Calculated properties

## Sn2Ge3Te5 in C2/m
DFT-PBEsol results
mean atomic volume: 27.8 Å³/atom

## cubic perovskite KMgF3 in Pm-3m
PET-OMAD-S (machine-learned potential) results
mean atomic volume: 12.7 Å³/atom
expt.: volume = 12.70 Å³/atom (diffraction)

## VZrN₂ in #123
PET-OMat-S (machine-learned potential) results
mean atomic volume: 10.7 Å³/atom

## 1T-titanium(IV) selenide in #164, -0.8% (0001) biaxial strain
DFT (LDA) results
mean atomic volume: 20.1 Å³/atom
expt.: unstrained TiSe2 (P-3m1): volume = 21.60 Å³/atom (diffraction)